{"formula": "Li2TlCl3", "sg": "Immm", "case": "(010) surface, 7.7 Å film", "xc": "r2SCAN", "IP [eV]": 6.52}
{"formula": "Ba3FeSn2O9", "sg": "P-3m1, No. 164", "xc": "HISS", "largest on-site spin moment [μB]": 3.904}
{"formula": "Pd4Au3Al", "sg": "Fmmm", "xc": "EAM (force field)", "remark": "doubtful: it relaxed to a cell whose proportions differ from the given one's by over 8%", "atomic volume [Å3/atom]": 15.8}
{"formula": "RhCo", "sg": "P4/mmm, No. 123", "case": "(101) surface plane, slab thickness = 10.5 Å", "xc": "PBEsol", "work function φ [eV]": 5.18}
{"formula": "CuIrS2", "sg": "P2_1/m, No. 11", "case": "(110) surface plane, slab thickness = 12.2 Å", "xc": "PBEsol+U", "remark": "doubtful: it includes the strain energy of another functional's geometry", "surface energy per unit area [J m-2]": 0.98}
{"formula": "Li8Pb3", "sg": "C2/m", "case": "(110) surface, 4.0 Å film", "xc": "PBEsol", "DOS near EF (about ±0.2 eV) [states/eV per atom]": 0.245}
{"formula": "h-boron nitride", "sg": "P6_3/mmc, No. 194", "xc": "GW (G0W0@HSE06)", "computed Eg [eV]": 6.42, "measured": "band gap = 6.0 eV (hexagonal (α-BN), approximate)"}
{"formula": "BaPdIn", "sg": "C2/m, No. 12", "case": "(001) surface plane, slab thickness = 11.4 Å", "xc": "HISS", "computed Eg [eV]": 0.00}
{"formula": "HfFeGe", "sg": "P4/nmm, No. 129", "xc": "MACE-MPA-0 (machine-learned potential)", "arithmetic mean of the Voigt and Reuss shear moduli [GPa]": 57.75, "Hill Young's modulus EH [GPa]": 151.4, "C11 [GPa]": 186.4, "C12 [GPa]": 67.48, "C13 [GPa]": 123.5, "C33 [GPa]": 253.0}
{"formula": "La2MoO6", "sg": "I4_1/acd, No. 142", "case": "Na_Mo center, on 1 of 4 sublattice sites", "xc": "r2SCAN", "average nearest-neighbor distance at the 4-coordinate dopant site [angstrom]": 2.295, "relative change in volume per atom [%]": 0.130}
{"formula": "NaCuC2", "sg": "P4/mmm", "xc": "HLE17", "electron band mass [m₀]": 0.49}
{"formula": "YZn3", "sg": "Pnma, No. 62", "case": "(001) surface plane, slab thickness = 9.9 Å", "xc": "PET-OMAD-S (machine-learned potential)", "surface energy per unit area [J m-2]": 1.13}
{"formula": "ZnTiNb2O8", "sg": "P2, No. 3", "case": "neutral V_Nb center (4-fold site), 24 atoms/cell", "xc": "r2SCAN+rVV10", "total magnetic moment per cell [μB]": 5, "largest on-site spin moment [μB]": 1.000}
{"formula": "NiV2F12", "sg": "P-1, No. 2", "case": "ultrathin sheet, thickness 1 layer", "xc": "r2SCAN", "electron affinity χ [eV]": 6.94}
{"formula": "Sc2WBiO8", "sg": "Cmmm", "case": "(010) surface, 3.4 Å film", "xc": "HSE06", "work function φ [eV]": 5.83}
{"formula": "pyrite-type magnesium peroxide", "case": "B_O center, on 1 of 32 sublattice sites", "xc": "SevenNet-l3i5 (machine-learned potential)", "substitution energy E_sub [eV]": 2.08}
{"formula": "sulfur trioxide (SO3)", "sg": "P2_1/c, No. 14", "xc": "HISS", "computed largest gap near EF [eV]": 8.661, "computed HOMO-LUMO gap [eV]": 8.661}
{"formula": "MgSc3N", "sg": "P1, No. 1", "xc": "r2SCAN", "unit cell dimension a [angstrom]": 3.217, "unit-cell edge length b [angstrom]": 5.595, "lattice parameter c [angstrom]": 10.72}
{"formula": "Ir2CoAl3", "sg": "P4/mmm", "xc": "BLYP", "DOS near EF (about ±0.4 eV) [states/eV per atom]": 0.287, "spin polarization ratio near the Fermi energy [%]": 8.02, "largest on-site spin moment [μB]": 0.323}
{"formula": "Ta2RuFe3", "sg": "P6_3/mmc, No. 194", "case": "neutral Ta_Ru center, 36 atoms/cell", "xc": "HSE06", "remark": "doubtful", "total magnetic moment per cell [μB]": 51.88}
{"formula": "ZnO2", "sg": "Pa-3", "case": "Sc substituting for Zn, 1 in 16", "xc": "DD-r2SCANH", "computed largest gap near EF [eV]": 3.993, "computed HOMO-LUMO gap [eV]": 0.000, "total magnetic moment per cell [μB]": 1, "largest on-site spin moment [μB]": 0.140, "measured": "ZnO2 (Pa-3): band gap = 4.6 eV (nanostructure, optical absorption)"}
{"formula": "Ti3WFe2", "sg": "P4/mmm, No. 123", "xc": "PBEsol", "atomic volume [Å3/atom]": 13.5}
{"formula": "LaRhGa", "case": "(10-10)-oriented film, film thickness ~12 Å, plane indexed on the ordered lattice", "xc": "rev-vdW-DF2", "DOS near EF (about ±0.2 eV) [states/eV per atom]": 0.758}
{"formula": "Cu2NiO3", "sg": "Pmmn", "case": "(010) surface, 18.7 Å film", "xc": "PBEsol+SOC", "remark": "not the ground state", "work function φ [eV]": 4.83}